With PBEsol, we obtain for Al3InP4 (No. 8) a polycrystalline longitudinal elastic wave velocity vl of 6.628 km/s, a S-wave velocity of the polycrystalline material of 3.627 km/s and a θD from elastic constants of 432.7 K.

With PBEsol, we obtain for SrAl2O4 (Fd-3m) a mean atomic volume of 11.6 Å3/atom. Experiment gives SrAl2O4 (P21) a volume of 13.71 Å³/atom (diffraction).

With MACE-MPA-0 (machine-learned potential), we obtain for RuNiSi2 (Cm) (remark: without LO-TO splitting) a highest phonon wavenumber at q = 0 (without LO–TO splitting) of 327 1/cm.

Calculations on Ni2InSb (P-6m2) with r2SCAN+rVV10 yield a mean atomic volume of 16.9 Å3/atom.

With LC-ωPBE, we obtain for Al3PSb2 (No. 156) (+1.6% axial strain in the [0001] direction) a calculated band gap of 5.41 eV.

With r2SCAN, we obtain for BaSrLi4 (No. 71) (remark: without LO-TO splitting) a highest phonon wavenumber at q = 0 (without LO–TO splitting) of 287 1/cm.

With r2SCAN, we obtain for RbInBr3 (No. 44) (remark: doubtful) a hole effective mass mh* harmonically averaged over directions of 1.627 m0.

Calculations on Ga5N2Sb3 (No. 44) with HSE06 yield a mean atomic volume of 18.8 Å3/atom.

Calculations on 3R-WS2 (shear strain of +4.5% between the [11-20] and [0001] directions) with HSE06+D3 yield a calculated band gap of 1.71 eV. In the lab, unstrained WS2 (3R, R3m) shows an optical gap of 2.07 eV.

Calculations on Ga3AlAsSb3 (Pmm2) with PET-OMat-S (machine-learned potential) (remark: without LO-TO splitting) yield a highest phonon wavenumber at q = 0 (without LO–TO splitting) of 317 1/cm.

With HSE06, we obtain for NaMgLaAg (No. 216) (remark: doubtful: it includes the strain energy of another functional's geometry) an E_form of -0.01 eV/atom.

Calculations on Sc2ZrIn (P4/mmm) with HSE12s yield a mean atomic volume of 23.3 Å3/atom.

With SG4, we obtain for Pt6AuSb (Fm-3m) a bulk modulus K of 246 GPa.

Calculations on SnS2 (No. 33) with PBEsol yield an E_form of -0.31 eV/atom. In experiments on SnS2 (P-3m1), the formation enthalpy is -154 kJ/mol, or -0.532 eV/atom (298 K).

Calculations on MoPt3 (No. 123) with PBEsol yield a bulk modulus K of 293 GPa.

With PET-MAD-S 1.6 (machine-learned potential), we obtain for HfTeH2 (No. 160) an E_form of -0.57 eV/atom.

With PBEsol, we obtain for Hf2ZrNbN4 (P-6m2) a wavenumber of the lowest-lying optical phonon at the Brillouin zone centre (negative if imaginary) of 89.03 1/cm, a ρab (phonon-limited, 300 K) of 69.13 uOhm cm, a phonon-limited resistivity along the c axis at room temperature of 13.51 uOhm cm, an electron-phonon mass enhancement parameter λ of 0.496 and a 300 K electron mean free path of 5.174 nm.

Calculations on Au4Ag2ZnCd (No. 139) (+1% axial strain in the [110] direction) with LDA (VWN) yield a D(E) averaged from about 0.2 eV below to about 0.2 eV above EF of 0.294 states/eV per atom.

Calculations on PdPtGeSi (No. 26) (lattice parameters set to CoPtGeSi values) with HSE06 yield a D(E) averaged from about 0.2 eV below to about 0.2 eV above EF of 0.205 states/eV per atom.

Calculations on CsYHgBr6 (No. 149) (at 2 GPa) with GW (G₀W₀@PBE) yield a calculated band gap of 3.53 eV.

Calculations on MgHg3SeTe3 (No. 160) (+1.6% biaxial strain parallel to (0001)) with r2SCAN yield a unit cell dimension a of 4.645 Å, a cell length c of 43.91 Å, a density ρ of 6.605 g/cm3, a mean nearest-neighbour (NN) spacing of 2.781 Å, a smallest first-neighbour distance of mercury of 2.683 Å and a d_max from Hg to its first coordination shell of 2.858 Å.

With AM05, we obtain for LiIrGa2 (No. 225) an E_form of -0.50 eV/atom.

Calculations on ScAgOSe (No. 129) with HSE06 yield a calculated band gap of 1.92 eV.

Calculations on HfSH2 (Pmn21) (on the lattice of HfSeH2) with HSE06 yield a calculated minimum vertical band gap of 0.835 eV.